## Mg4Pt2GaGe (P-6m2, hexagonal)
mBEEF results
formation energy per atom: -0.74 eV per atom

## CrNi6Sn (P4/mmm, tetragonal), +1% uniaxial strain along [001]
DFT-LDA results
theoretical E_gap: 0.00 eV

## TiCo (Pnma, orthorhombic)
r²SCAN results
Debye temperature (elastic): 372.1 K
measured: TiCo (Pm-3m): Debye temperature 400 K (from elastic constants, quoted from Siethoff)

## Ti3Ge2SiN8 (R3m, rhombohedral)
GGA-PBEsol results
formation energy per atom: -0.93 eV per atom

## AgSnTlS3 (Cmcm, orthorhombic), +1.6% biaxial strain in the (001) plane
r²SCAN results
first-shell Sn bond distance (max.): 3.055 Å
perpendicular strain ε⊥ along the (001) normal: -0.929 %

## CaCu2O3 (Pmmn, orthorhombic), -1% biaxial strain in the (001) plane
PBEsol+DMFT results
largest long-lived d-shell local moment in the paramagnetic state: 0.818 μ_B
instantaneous d-shell moment (maximum over sites): 0.929 μ_B

## Sc8C4S2TeSe (Imm2, orthorhombic)
GGA-PBEsol results
near-Fermi-level density of states (DOS, window half-width ≈ 0.4 eV): 0.177 states/eV per atom

## CsKAu2Cl8 (C2, monoclinic), +1.5% shear strain between [010] and [001]
WC results
remark: doubtful
CBM effective mass: 7.09 m₀

## SnGe3Si6 (Imm2, orthorhombic)
HSE results
theoretical Eg^dir: 0.648 eV

## Na3NO3Se (R3c), on the lattice of Ag3NO3Se
r²SCAN results
theoretical Eg^dir: 3.023 eV

## Hf3Ti2C2N3 (R3m, rhombohedral)
r²SCAN results
theoretical E_gap: 0.00 eV

## HfSn2S2Te2Se2 (C2/m, monoclinic)
rev-vdW-DF2 results
near-Fermi-level density of states (DOS, window half-width ≈ 0.2 eV): 0.266 states/eV per atom

## lithium vanadium disulfide (LiVS2) (C2/m, monoclinic)
LDA (VWN) results
theoretical E_gap: 0.00 eV

## MgRh4CoGa2 (P4/mmm, tetragonal), +2.4% shear strain between [001] and [110]
HSE results
near-Fermi-level density of states (DOS, window half-width ≈ 0.2 eV): 0.290 states/eV per atom
spin polarisation near the Fermi level: -12.66 %
largest single-site spin moment (m_max): 2.473 μ_B

## VNb2Pt2S10 (P-3m1)
SCAN+rVV10 results
remark: doubtful: it includes the strain energy of another functional's geometry
formation energy per atom: -0.91 eV per atom

## La2CoCrO6 (R-3, rhombohedral)
GGA-PBEsol results
a-axis length: 5.441 Å
length of lattice vector c: 12.96 Å
density ρ: 7.269 g/cm^3
average nearest-neighbour interatomic distance: 2.018 Å

## CsUF6 (R-3)
r²SCAN results
largest single-site spin moment (m_max): 0.873 μ_B

## Mg4HgSe5 (I4/mmm, tetragonal)
PET-OMat-S (machine-learned potential) results
lowest optical phonon frequency at Γ (imaginary shown as negative): 28.76 cm-1

## tin(II) selenide (SnSe), atomically thin sheet, +6% biaxial strain in its plane
DFT-LDA results
lowest optical phonon frequency at Γ (imaginary shown as negative): 49.26 cm-1

## cobalt metal (Co) (Pm-3n, cubic)
HSE results
theoretical E_gap: 0.00 eV
measured: Co (phase not stated): band gap 0 eV (a metal, no gap)

## Y4Hf3Si3O18 (Cm, monoclinic)
GW (G₀W₀@r2SCAN) results
theoretical Eg^dir: 5.978 eV

## Cs2FeBrF6 (I4/mmm, tetragonal), -2.4% uniaxial strain along [110]
PBEsol+SOC results
net magnetization: 0.50 μ_B/atom

## TlHF2 (P6_3/mmc, hexagonal)
mBJ results
CBM effective mass: 0.81 m₀

## Fe3CoPdIr (P3m1)
GGA-PBEsol results
density ρ: 11.68 g/cm^3
average nearest-neighbour interatomic distance: 2.429 Å
a-axis length: 4.118 Å
length of lattice vector c: 5.083 Å
average distance from the Ir site to its 11 nearest neighbors: 2.607 Å

## Co2Fe2PtNi3 (I4mm)
DFT-LDA results
remark: doubtful: it includes the strain energy of another functional's geometry
formation energy per atom: -0.01 eV per atom

## MoV2N (P4/nmm, tetragonal)
PET-OMat-S (machine-learned potential) results
bulk modulus K: 239 GPa

## MgSnSSe (P6_3mc, hexagonal)
rev-vdW-DF2 results
theoretical E_gap: 1.18 eV

## Cu2MnHfS4 (I-42m, tetragonal), +1% biaxial strain in the (010) plane
vdW-DF-C09 results
theoretical E_gap: 1.18 eV

## Ti3HfC4 (Cmmm, orthorhombic), -3% biaxial strain in the (001) plane, other dimensions held
r²SCAN results
theoretical E_gap: 0.00 eV

## CCl2F3I (Cmce), +2.4% uniaxial strain along [001], other dimensions held
rVV10 results
theoretical E_gap: 1.76 eV

## NiCu5 (Cmmm, orthorhombic), at 2.5 GPa
vdW-DF2 results
volume: 12.6 Å³ per atom

## NiWO4 (P2/c)
LDA+U results
net magnetization: 0.33 μ_B/atom